Computed values

ferroelectric LiNbO3 (#161)
functional: HSE06@PBE
calculated Eg (direct): 5.484 eV
measured: smallest direct gap 4.0 eV (single crystal, 298 K, direct transition)

zinc blende CdO(110), 7.3 Å film
functional: HSE06
calculated Eg (direct): 1.751 eV
measured: CdO (Fm-3m): smallest direct gap 2.22 eV (polycrystal, optical, degenerate n-type, annealed at 800 C, Burstein shifted, photocurrent spectroscopy)

B1 MgSe(110), 7.8 Å film
functional: HSE06@PBE
calculated Eg (direct): 2.177 eV
measured: bulk MgSe (zinc blende, F-43m): band gap 4.05 eV (300 K)

trigonal CdZnSe2(11-20) (#156), 4.1 Å film
functional: LDA
calculated Eg (direct): 2.335 eV
measured: bulk CdZnSe2 (alloy, F-43m): band gap 2.1 eV (experimental value quoted from Adachi's 2009 compilation)

tetragonal Zn5S2Se3(100) (#119), 4.0 Å film
functional: PBE+D4
calculated Eg (direct): 2.599 eV
measured: ZnS0.4Se0.6 (alloy, F-43m): band gap 2.83 eV (film, optical transmittance)

monoclinic GaAlS3 (#12)
functional: HSE06@PBE
calculated Eg (direct): 2.640 eV

monoclinic Bi2InSbTe6 (#8), 2D sheet, 2 layers
functional: PBE+D3(BJ)
calculated Eg (direct): 0.554 eV

rhombohedral In5P3Sb2(11-20) (#160), 6.5 Å film
functional: PBE0
calculated Eg (direct): 1.766 eV

monoclinic SnGe2SeTe2 (#8)
functional: PBEsol
remark: doubtful: the gap is so narrow that the bands may be crossed or inverted
calculated Eg (direct): 0.097 eV

monoclinic CuInSeS (#9)
functional: HSEsol
calculated Eg (direct): 0.943 eV
measured: CuInSeS (alloy, I-42d): band gap 1.2 eV

tetragonal ZrO2(100) (#137), 9.0 Å film
functional: PBE+D2
calculated Eg (direct): 3.091 eV
measured: ZrO2 (tetragonal, P42/nmc): smallest direct gap 5.87 eV (film, nanostructure, 5 nm layers in Al2O3 nanolaminate, Al2O3 absorption subtracted, optical transmission and reflection)

rhombohedral GaAlSb2(11-20) (#160), 4.3 Å film
functional: PBE+D3(BJ)
calculated Eg (direct): 1.485 eV

monoclinic In4Se3S (#8)
functional: HSE06@PBE
calculated Eg (direct): 1.032 eV

orthorhombic In2TeS (#31)
functional: PBE
calculated Eg (direct): 1.125 eV

BiSb3S3Te3 (Cm)
functional: HSE06@PBE
calculated Eg (direct): 0.525 eV

Sc2OSeTe (R3m), (11-20) surface, 3.7 Å film
functional: PBEsol
calculated Eg (direct): 1.417 eV

orthorhombic Cd2HgSSe2(100) (#44), 4.3 Å film
functional: HSE06@PBE
calculated Eg (direct): 2.386 eV

alpha-GaGeTe, 2D sheet, 1 layer
functional: HSE06
calculated Eg (direct): 1.652 eV

α-SnO (#129), 2D sheet, 1 layer
functional: optB88-vdW
calculated Eg (direct): 3.167 eV
measured: bulk SnO (P4/nmm): smallest direct gap 2.27 eV

monoclinic Al4PAs2Sb (#8)
functional: LDA
calculated Eg (direct): 0.947 eV

trigonal Zn2SSe (#156)
functional: HSE06@PBE
calculated Eg (direct): 2.636 eV

orthorhombic Ga3PAs2 (#31)
functional: WC
calculated Eg (direct): 0.806 eV

WMoS2Se2 (Cm), sheet, 1 layer
functional: optB88-vdW
calculated Eg (direct): 1.722 eV
measured: WMoS2Se2 (alloy, P63/mmc): optical gap 1.74 eV (nanostructure, UV-Vis absorbance)

rhombohedral CdCl2 (#166), 2D sheet, 1 layer
functional: HSE06@PBE
calculated Eg (direct): 5.327 eV
measured: bulk CdCl2 (R-3m): band gap 6.4 eV (single crystal, near-normal-incidence reflectance)

monoclinic Ga5P4As (#8)
functional: WC
calculated Eg (direct): 1.180 eV
measured: GaP0.8As0.2 (alloy, F-43m): smallest direct gap 2.44 eV (polycrystal, 1e+17 carriers per cm³, 300 K, electroreflectance)

tetragonal Pb2SSe (#129)
functional: LDA
remark: doubtful: the gap is so narrow that the bands may be crossed or inverted
calculated Eg (direct): 0.135 eV
measured: PbS0.5Se0.5 (alloy, Fm-3m): band gap 0.33 eV (300 K)

orthorhombic HfSiO4(010) (#65), 6.5 Å film
functional: PBEsol
calculated Eg (direct): 2.120 eV

rhombohedral Ga2NP(11-20) (#160), 3.5 Å film
functional: PBEsol
calculated Eg (direct): 2.464 eV

θ-Al2O3 (C2/m), (100) surface, 11.6 Å film
functional: PBEsol
calculated Eg (direct): 4.381 eV
measured: bulk Al2O3 (α (corundum), R-3c): band gap 9.0 eV (approximate value)

monoclinic BiS2 (#12)
functional: r²SCAN
calculated Eg (direct): 1.564 eV

Ga2AlN3 (Imm2), (010) surface, 14.3 Å film
functional: revPBE
calculated Eg (direct): 2.152 eV
measured: Ga2AlN3 (alloy, P63mc): band gap 4.09 eV (film, photoluminescence peak)

monoclinic Cd3HgZnTe5(010) (#8), 9.1 Å film
functional: PBE+D3(BJ)
calculated Eg (direct): 1.343 eV